[BLYP] triclinic WO3 [P1, No. 1]: computed direct band gap = 2.677 eV; vs experimental value: WO3 (P21/c): smallest direct gap 3.5 eV (direct optical gap, photoelectrochemical)
[LDA] trigonal AlGa2N3 [P3m1, No. 156], P3m1 ordering, 33% unlike pairs (remark: doubtful: it includes the strain energy of another functional's geometry): heat of formation = -1.26 eV per atom
[r²SCAN] tetragonal AgCeSb2 [P4/nmm, No. 129] (remark: doubtful): near-Fermi-level density of states (DOS, window half-width ≈ 0.2 eV) = 1.048 states/eV per atom, spin polarization near E_F = 82.68 %
[r²SCAN] Ga2AlSb3 [P3m1]: m_h* (harmonic average over directions) = 0.115 m0
[AM05] monoclinic Mg5S3Se2 [Cm, No. 8] (remark: doubtful: it includes the strain energy of another functional's geometry): heat of formation = -1.29 eV per atom
[r²SCAN] PbCaZr2O6 [I-42m]: volumetric mass density = 6.397 g/cc, avg. NN distance r_NN = 2.186 angstrom, unit-cell parameter a = 5.716 angstrom, unit-cell parameter c = 8.352 angstrom, average of the 6 shortest interatomic distances from the Zr site = 2.094 angstrom
[PBE] tetragonal TiSi3C4 [P-4m2, No. 115]: computed direct band gap = 1.356 eV
[PBE+D3(BJ)] LuCuH2F2 [R3m] (remark: doubtful): electron effective mass = 0.54 m0
[SevenNet-0+D3(BJ) (machine-learned potential)] Ca2BiNbO6 [Amm2] (remark: without LO-TO splitting): maximum zone-center phonon frequency (no LO-TO splitting) = 818 cm⁻¹
[PBE] rhombohedral Si2CGe [R3m, No. 160], biaxially strained by +4.5% in the (0001) plane: unit-cell parameter a = 3.718 angstrom, unit-cell parameter c = 17.51 angstrom, volumetric mass density = 3.347 g/cc, avg. NN distance r_NN = 2.093 angstrom, minimum first-shell distance around C = 1.910 angstrom, longest C–neighbour distance in the first coordination sphere = 2.235 angstrom
[r²SCAN] Ge2S2TeSe, 2D slab: near-Fermi-level density of states (DOS, window half-width ≈ 0.2 eV) = 0.279 states/eV per atom
[GLLB-SC] monoclinic Ge4SSe3 [P21, No. 4]: computed bandgap = 1.42 eV; vs experimental value: GeS0.25Se0.75 (alloy, Pnma): band gap 1.27 eV (nanostructure, diffuse reflectance)
[HSEsol] rhombohedral Ge9Si [R3m, No. 160], +2% uniaxial deformation along [11-20]: computed direct band gap = 0.755 eV
[PET-OMat-S (machine-learned potential)] orthorhombic NiCoRuSi6 [Imm2, No. 44], under 8 GPa pressure: cell volume per atom = 13.2 Å³ per atom
[r²SCAN+rVV10] trigonal Sn2SSe3 [P-3m1, No. 164]: near-Fermi-level density of states (DOS, window half-width ≈ 0.4 eV) = 0.353 states/eV per atom
[RPBE] cubic SrBa3O4 [Pm-3m, No. 221], shear strain of +2.25% between the [110] and [001] directions: energy relative to the unstrained structure = 1.405 meV per atom, tangential stress = 0.927 GPa
[rev-vdW-DF2] Pb3SeTe2 [P-6m2]: c33 = 75.12 GPa, c44 = 24.65 GPa
[vdW-DF-cx] Ca2PH [P3m1] (remark: without LO-TO splitting): maximum zone-center phonon frequency (no LO-TO splitting) = 892 cm⁻¹
[revPBE] trigonal CrLiAsBr [P3m1, No. 156]: electron effective mass = 0.99 m0
[WC] orthorhombic PtCoPAs [Pmm2, No. 25] (remark: doubtful: it includes the strain energy of another functional's geometry): heat of formation = -0.29 eV per atom
[rigid-ion Morse (force field)] monoclinic Ti3ZrO8 [Cm, No. 8]: cell volume per atom = 12.2 Å³ per atom
[LDA] Fe3TlSe3 [P63/m], spins alternating (0001) planes: near-Fermi-level density of states (DOS, window half-width ≈ 0.4 eV) = 0.857 states/eV per atom, largest on-site spin moment = 2.407 μ_B
[rev-vdW-DF2] trigonal PbTiCSn [P3m1, No. 156], under 8 GPa pressure: unit-cell parameter a = 3.321 angstrom, unit-cell parameter c = 24.47 angstrom, volumetric mass density = 8.222 g/cc, avg. NN distance r_NN = 2.298 angstrom, minimum first-shell distance around Pb = 2.758 angstrom, longest Pb–neighbour distance in the first coordination sphere = 3.423 angstrom
[HSE06] orthorhombic MoWS4 [Pmma, No. 51], under 4 GPa pressure: computed direct band gap = 1.900 eV; vs experimental value: MoWS4 (alloy, P63/mmc) at ambient pressure: smallest direct gap 1.85 eV (photoluminescence)